Simulation summary

With r2SCAN, we obtain for rhombohedral MgVO3 (No. 148) (spins ferromagnetic) an average volume per atom of 9.9 Å³/atom. In experiments on MgVO3 (Cmmm), the volume is 13.88 Å³/atom (diffraction). Calculations on rhombohedral Mg2Hg2ZnTe5 (No. 160) (R3m order with 0% unlike pairs) with r2SCAN yield a lattice parameter a of 4.558 angstrom, a unit-cell parameter c of 55.76 angstrom, a volumetric mass density of 5.727 g/cm^3 and a mean distance to the closest neighbouring atom of 2.768 angstrom. Calculations on tetragonal AgCu (No. 123) with r2SCAN yield an E_f of 0.12 eV/atom. Calculations on monoclinic ZrTi2V6 (No. 12) with PBEsol yield a volumetric mass density of 6.208 g/cm^3, a mean distance to the closest neighbouring atom of 2.526 angstrom, a lattice parameter a of 9.342 angstrom, a cell parameter along the b axis of 4.359 angstrom, a unit-cell parameter c of 6.711 angstrom and an angle β between the conventional lattice vectors a and c of 105.3 °. Calculations on rhombohedral LaYO3 (lanthanum yttrium oxide) (No. 148) (+1.5% biaxial strain in the (11-20) plane, other dimensions held) with rev-vdW-DF2 yield a calculated lowest direct bandgap of 4.319 eV. With r2SCAN, we obtain for cubic Ca4Te3S (No. 221) a calculated lowest direct bandgap of 2.106 eV. With LDA, we obtain for tetragonal UFe2Si2 (No. 139) (+0.75% biaxial strain in the (001) plane) an average volume per atom of 13.8 Å³/atom. Calculations on orthorhombic SrCa3Co2Ag2N2 (No. 69) with OFR2 (remark: doubtful: it includes the strain energy of another functional's geometry) yield an E_f of -0.51 eV/atom. With rSCAN, we obtain for tetragonal HfTiGe2O8 (No. 82) (+0.8% biaxial strain in the (001) plane) an energy difference ΔE with respect to the unstrained lattice of 1.885 meV/atom and an average in-plane stress (σxx + σyy)/2 (tensile > 0) of 4.107 GPa. With MS0, we obtain for tetragonal Sn4GeTe5 (No. 139) (+3% uniaxial strain along [001]) an energy difference ΔE with respect to the unstrained lattice of 10.77 meV/atom and an axial stress under uniaxial loading (tensile positive) of 3.425 GPa. Calculations on hexagonal LaCuGe (No. 187) with PBEsol yield an average volume per atom of 21.3 Å³/atom. Calculations on cubic Ti3Ag (No. 221) with PBEsol yield a density of electronic states g(E) within roughly 0.2 eV on either side of the Fermi level of 1.827 states/eV per atom and an average vF of 1.642 10⁵ m/s. With PBEsol, we obtain for tetragonal Nb8Tl (No. 139) an average volume per atom of 18.1 Å³/atom. With r2SCAN, we obtain for orthorhombic BaLuAuS2Te (No. 63) an average volume per atom of 27.7 Å³/atom. Calculations on monoclinic Ni5Si (No. 12) (on the lattice of Cu5Si) with r2SCAN yield a mean distance to the closest neighbouring atom of 2.487 angstrom and an avg. NN distance at the Ni site (12 neighbors) of 2.543 angstrom. Calculations on tetragonal Sr5CaCd4 (No. 123) (+2% biaxial strain in the (001) plane, other dimensions held) with SevenNet-0 (machine-learned potential) yield an energy difference ΔE with respect to the unstrained lattice of 4.149 meV/atom and an average in-plane stress (σxx + σyy)/2 (tensile > 0) of 0.873 GPa. With MACE-MPA-0 (machine-learned potential), we obtain for orthorhombic SrFeAl2 (No. 63) (remark: not the ground state) a lowest optical phonon frequency at Γ (imaginary shown as negative) of 83.21 cm^-1. With r2SCAN, we obtain for BaMgO2 (P4/nmm) a me* of 0.52 m_e. Calculations on trigonal CaCu2Se2 (No. 164) with PBEsol yield a me* of 0.10 m_e. Calculations on orthorhombic GaSc2N3 (No. 63) (Cmcm order with 22% unlike pairs) with vdW-DF3-opt1 (remark: doubtful: it includes the strain energy of another functional's geometry) yield an energy difference ΔE with respect to the Amm2 ordered configuration of -24.99 meV/atom. With HSE06, we obtain for trigonal Sr3Y2MoO9 (No. 164) (on the lattice of Ba3Y2MoO9) a calculated lowest direct bandgap of 3.315 eV. With HSE06+D3, we obtain for monoclinic C9H6CrO3 ((benzene)tricarbonylchromium) (No. 11) (at 3 GPa) a calculated Eg of 4.23 eV. Calculations on orthorhombic V2Cr2Al5 (No. 71) (+2% biaxial strain in the (001) plane) with PBEsol yield an average volume per atom of 14.2 Å³/atom. Calculations on tetragonal Au9ZnGa2 (No. 123) with vdW-DF-C09 (remark: doubtful: it includes the strain energy of another functional's geometry) yield an E_f of -0.08 eV/atom.